First-principles data

In experiments on InP (F-43m), the shear modulus is 33 GPa, the Young's modulus is 89 GPa, the C11 is 102.2 GPa (zinc-blende, single crystal, 298 K, average of three measurements, ultrasound velocity), the C12 is 56.1 GPa, the C44 is 46 GPa (single crystal, 298 K) and the Poisson's ratio is 0.36.
Task: estimate the GFN1-xTB (tight binding) result for zinc-blende InP in F-43m.
Answer: modulus of rigidity (Hill average) 25.26 GPa, VRH Young's modulus 67.42 GPa, elastic stiffness coefficient c11 90.63 GPa, elastic stiffness coefficient c12 56.69 GPa, elastic stiffness coefficient c44 32.98 GPa and ν (Hill average) 0.335

Q: What does DFT-PBEsol give for Al2 Ga2 In1 N5 in Cm, no. 8?
A: The harmonic average of the effective mass of holes over crystal directions is 0.925 m_e and the ΔE_mix vs. Cm Ga₃Al₂N₅ and Cm In₃Al₂N₅ is 13.10 meV per atom.

Q: What does r2SCAN+rVV10 give for an isolated sheet of B1 P1 in P6₃/mmc, no. 194 (2-layer stack)?
A: The EA is 4.7 eV.

Q: What does RPBE give for B on the C site (B(C)) in C2 Nb4 P1 S1 in P6̄m2, no. 187 (1-in-8 doping, with +2.4% equibiaxial strain parallel to (0001)) (remark: doubtful: it includes the strain energy of another functional's geometry)?
A: The energy of substitution is -0.3 eV.

Task: estimate the r2SCAN+D3(BJ) result for Al1 Ga1 In1 N3 in Cm, no. 8 (remark: doubtful: it includes the strain energy of another functional's geometry).
Answer: enthalpy of formation -0.8 eV atom⁻¹

Task: estimate the DFT-PBE result for In1 N6 Sc3 Y2 in Pm, no. 6.
Answer: mass density 4.707 g/cm^3, average distance from each atom to its closest neighbor 2.164 angstrom, lattice parameter a 6.625 angstrom, b-axis length 4.722 angstrom, length of lattice vector c 6.641 angstrom and angle β between the conventional lattice vectors a and c 119.7 °

Task: estimate the DFT-r2SCAN result for a thin film exposing the (110) face of Cl1 Cs1 (thickness ~8 Å, Tl replacing the outermost Cs atoms).
Answer: computed E_g 2.8 eV

Task: estimate the DFT-PBEsol result for C1 Si3 in P3m1, no. 156.
Answer: average DOS within approximately ±0.2 eV of the Fermi level 0.256 states/eV per atom and avg. Fermi velocity v_F 5.772 10⁵ m/s